Computed values

formula; symmetry; system; experimental value; method; remark; highest zone-center phonon frequency [cm⁻¹]
Pt4NiCuGa2; P4/mmm; -; -; PET-OMat-S (machine-learned potential); without LO-TO splitting; 214
Mg₂TiO₄; P-3m1; constrained to the Mg₂SiO₄ lattice; unstrained Mg2TiO4 (alloy, Fd-3m): highest zone-centre phonon = 728 cm⁻¹ (Raman spectroscopy); PBEsol; without LO-TO splitting; 827